First-principles data

[HSE06] CdTlAs3O6 (R3): theoretical lowest direct bandgap = 4.111 eV
[HSE06] TiNbV4 (F-43m, cubic), on the lattice of TiNbCr4: softest optical mode frequency at q = 0 (negative if unstable) = 164.9 cm-1
[PBEsol] SrAu2GaSn (I-4m2, tetragonal): single-crystal elastic constant C33 = 102.7 GPa, single-crystal elastic constant C44 = 25.72 GPa, free-carrier plasma energy averaged over all directions = 5.799 eV, Drude ħω_p (ab-plane component) = 6.272 eV, c-axis Drude plasma frequency = 4.711 eV, direction-averaged resistivity scaling figure of merit (ρ0λ) = 12.58 10⁻¹⁶ Ω m²
[r2SCANh] ordered Cd0.25Hg0.75Te (I-42m, tetragonal), at 2 GPa: theoretical bandgap = 0.44 eV
[r2SCAN+SOC] CaCd2As2 (I4/mmm, tetragonal): theoretical bandgap = 0.00 eV
[PET-OMAD-S (machine-learned potential)] Au3Cu (I4/mmm, tetragonal), -2.4% biaxial strain in the (100) plane: volume = 15.5 Å3/atom; vs observed: unstrained Au3Cu (Pm-3m): volume 15.58 Å³/atom (diffraction)
[HSE06] CaYAgS3 (C2/m, monoclinic): E_form = -1.76 eV atom⁻¹
[optB86b-vdW] Ni2Al (Cmc21, orthorhombic), at 10 GPa: volume = 11.2 Å3/atom
[HSE06] KCoS2 (R3m, rhombohedral): E_form = -0.79 eV atom⁻¹
[PBEsol] AgTi4 (I4/mmm, tetragonal), +1.5% shear strain between [100] and [001]: softest optical mode frequency at q = 0 (negative if unstable) = 96.87 cm-1
[r2SCAN] ZrScAg8 (P4/m, tetragonal): E_form = -0.12 eV atom⁻¹
[HSE06] elpasolite Cs2KAlF6: theoretical lowest direct bandgap = 9.145 eV
[PET-OMat-S (machine-learned potential)] Pd4Pt2Ge3 (Amm2, orthorhombic) (remark: doubtful: the cell and its end members may not have kept one structure): mixing energy relative to Pt2Ge and Pd2Ge in the P-62m structure = -33.60 meV atom⁻¹
[HSE06] VAg (P4/nmm), at 16 GPa: electronic density of states near the Fermi level (within about 0.2 eV) = 0.596 states/eV per atom, Fermi-surface average of vF = 4.631 10⁵ m/s
[vdW-DF-cx] Y2Si3 (Fdd2, orthorhombic) (remark: doubtful: it includes the strain energy of another functional's geometry): E_form = -0.71 eV atom⁻¹
[PBEsol] antifluorite Mg2Ge (Fm-3m, cubic): bulk modulus B = 53 GPa; vs observed: bulk modulus 54.6 GPa (single crystal, from measured single-crystal elastic constants)